formula; symmetry; system; theory; remark; result; measured
CsHSe; -; (100)-oriented slab, thickness: approx. 10 Å, indexing: ordered cell; TASK; doubtful: the result may have an error that comes from the set-up or the analysis; calculated E_g^dir 4.185 eV; -
Ti2GeO6; C2/c; (0 0 1) surface, slab thickness = 10.1 Å; r2SCAN; -; calculated E_g^dir 3.327 eV; -
SnGeO4; C2/m; (0 0 1) surface, slab thickness = 22.3 Å; HSE06; -; calculated E_g^dir 4.164 eV; -
CaMg5P4; P-3m1; (11-20) surface, slab thickness = 4.2 Å; BEEF-vdW; -; calculated E_g^dir 1.309 eV; -
K4CdBi2; R-3m; -; HSE06; -; calculated E_g^dir 0.898 eV; -
In2S3; Cmc21; -; HSEsol; -; "calculated E_g^dir 2.334 eV; hole effective mass (harmonic mean over directions) 0.811 m0"; In2S3 (β, I41/amd): smallest direct gap 2.0 eV (300 K, optical)
Ag2CdSiTe4; I-42m; (1 0 0) surface, slab thickness = 9.4 Å; PBEsol; -; calculated E_g^dir 0.608 eV; -
Tl2ZnF4; I4/mmm; (1 0 0) surface, slab thickness = 10.3 Å; HSE06; -; calculated E_g^dir 4.398 eV; -
chalcopyrite BeGeN2; -; (1 1 0) surface, slab thickness = 8.9 Å; HSE06; -; calculated E_g^dir 3.450 eV; bulk BeGeN2 (Pmc21): band gap 4.9 eV (powder, diffuse reflectance)
BaBiS2F; P4/nmm; -; HSE06; -; calculated E_g^dir 1.345 eV; -
In2Al3PAs4; Cm; (0 1 0) surface, slab thickness = 8.2 Å; HSE12; -; calculated E_g^dir 2.104 eV; -
InGa3Se3S; Pm; -; GW (G0W0@PBEsol); -; calculated E_g^dir 1.724 eV; -
Na3LiWO5; P-1; (0 1 0) surface, slab thickness = 11.4 Å; HSE06; -; calculated E_g^dir 4.298 eV; -
double perovskite Sr2LuBiO6; -; (0 1 0) surface, slab thickness = 5.9 Å; PBEsol; -; calculated E_g^dir 1.088 eV; -
Cd4SnSe5; I4/mmm; (1 0 0) surface, slab thickness = 8.0 Å; EV93; -; calculated E_g^dir 1.479 eV; -
InAlAsSb; R3m; (11-20) surface, 4.3 Å film; HISS; -; calculated E_g^dir 2.412 eV; -